Calculated properties

r2SCAN+U run on LTO La2NiO4 (remark: has imaginary modes; without LO-TO splitting) finished: highest Γ-point phonon frequency = 691 cm^-1
DFT-r2SCAN run on LiSmO2 (P21/c) (remark: without LO-TO splitting) finished: highest Γ-point phonon frequency = 603 cm^-1
r2SCAN+rVV10 run on Sr3MnAs3 (Pnma) (remark: without LO-TO splitting) finished: highest Γ-point phonon frequency = 217 cm^-1
DFT-r2SCAN run on Sm4O4Se3 (Amm2) (remark: without LO-TO splitting) finished: highest Γ-point phonon frequency = 514 cm^-1
DFT-r2SCAN run on LuMoO4Cl (P-1) (remark: without LO-TO splitting) finished: highest Γ-point phonon frequency = 968 cm^-1
DFT-r2SCAN run on InSiO3 (P-31m) (remark: without LO-TO splitting) finished: highest Γ-point phonon frequency = 822 cm^-1
r2SCAN+U run on Cr3(PO4)2 (P-1) (remark: without LO-TO splitting) finished: highest Γ-point phonon frequency = 1110 cm^-1
DFT-r2SCAN run on Ba(O2)3 (C2/c) (remark: without LO-TO splitting) finished: highest Γ-point phonon frequency = 1389 cm^-1
DFT-r2SCAN run on ZnIn2GeO6 (R3) (remark: without LO-TO splitting) finished: highest Γ-point phonon frequency = 663 cm^-1
r2SCAN+rVV10 run on Ag2BeSnSe4 (I-42m) (remark: without LO-TO splitting) finished: highest Γ-point phonon frequency = 498 cm^-1
DFT-r2SCAN run on SrTiO3 (P4mm) (remark: has imaginary modes; without LO-TO splitting) finished: highest Γ-point phonon frequency = 549 cm^-1; vs experimental value: SrTiO3 (cubic perovskite, Pm-3m): highest zone-centre phonon 546.1 cm⁻¹ (single crystal, 300 K, FTIR reflectivity)
r2SCAN+rVV10 run on CsCuO (Cmcm) (remark: without LO-TO splitting) finished: highest Γ-point phonon frequency = 633 cm^-1
DFT-r2SCAN run on rhombohedral Ca3SiO5 (R3m) (remark: without LO-TO splitting) finished: highest Γ-point phonon frequency = 971 cm^-1
r2SCAN+rVV10 run on Na8UO6 (R-3) (remark: without LO-TO splitting) finished: highest Γ-point phonon frequency = 602 cm^-1
DFT-r2SCAN run on BaIn2(P2O7)2 (C2/c) (remark: without LO-TO splitting) finished: highest Γ-point phonon frequency = 1230 cm^-1
DFT-r2SCAN run on CuS2O7 (P-1) (remark: without LO-TO splitting) finished: highest Γ-point phonon frequency = 1350 cm^-1
DFT-r2SCAN run on V23C6 (Fm-3m) (remark: without LO-TO splitting) finished: highest Γ-point phonon frequency = 594 cm^-1
r2SCAN+rVV10 run on BI3 (P63/m) (remark: without LO-TO splitting) finished: highest Γ-point phonon frequency = 684 cm^-1
DFT-r2SCAN run on Sr3Be2O5 (P21/c) (remark: without LO-TO splitting) finished: highest Γ-point phonon frequency = 1024 cm^-1
DFT-r2SCAN run on CaBiTiO5 (P21/c) (remark: has imaginary modes; without LO-TO splitting) finished: highest Γ-point phonon frequency = 741 cm^-1
DFT-r2SCAN run on LaAlSe2 (Pm) (remark: without LO-TO splitting) finished: highest Γ-point phonon frequency = 326 cm^-1
r2SCAN+rVV10 run on SI2O6 (C2/c) (remark: without LO-TO splitting) finished: highest Γ-point phonon frequency = 1087 cm^-1
r2SCAN+U run on LiVP2O7 (P21) (remark: without LO-TO splitting) finished: highest Γ-point phonon frequency = 1225 cm^-1
r2SCAN+rVV10 run on LiCSO3F3 (P21/c) (remark: without LO-TO splitting) finished: highest Γ-point phonon frequency = 1349 cm^-1
r2SCAN+rVV10 run on Sn2SeS3 (P-1) (remark: without LO-TO splitting) finished: highest Γ-point phonon frequency = 330 cm^-1
DFT-r2SCAN run on monoclinic Ag2CO3 (remark: without LO-TO splitting) finished: highest Γ-point phonon frequency = 1514 cm^-1
DFT-r2SCAN run on In3AlF6 (Fm-3m) (remark: has imaginary modes; without LO-TO splitting) finished: highest Γ-point phonon frequency = 545 cm^-1
DFT-r2SCAN run on MgGa2S4 (I-4) (remark: without LO-TO splitting) finished: highest Γ-point phonon frequency = 368 cm^-1
r2SCAN+U run on YNiF5 (C2/c) (remark: without LO-TO splitting) finished: highest Γ-point phonon frequency = 563 cm^-1
r2SCAN+U run on MnCr2O4 (Fd-3m) (remark: without LO-TO splitting) finished: highest Γ-point phonon frequency = 683 cm^-1
DFT-r2SCAN run on Cu2O3 (Ia-3) (remark: without LO-TO splitting) finished: highest Γ-point phonon frequency = 625 cm^-1
DFT-r2SCAN run on Ba2NdRuO6 (Fm-3m) (remark: has imaginary modes; without LO-TO splitting) finished: highest Γ-point phonon frequency = 775 cm^-1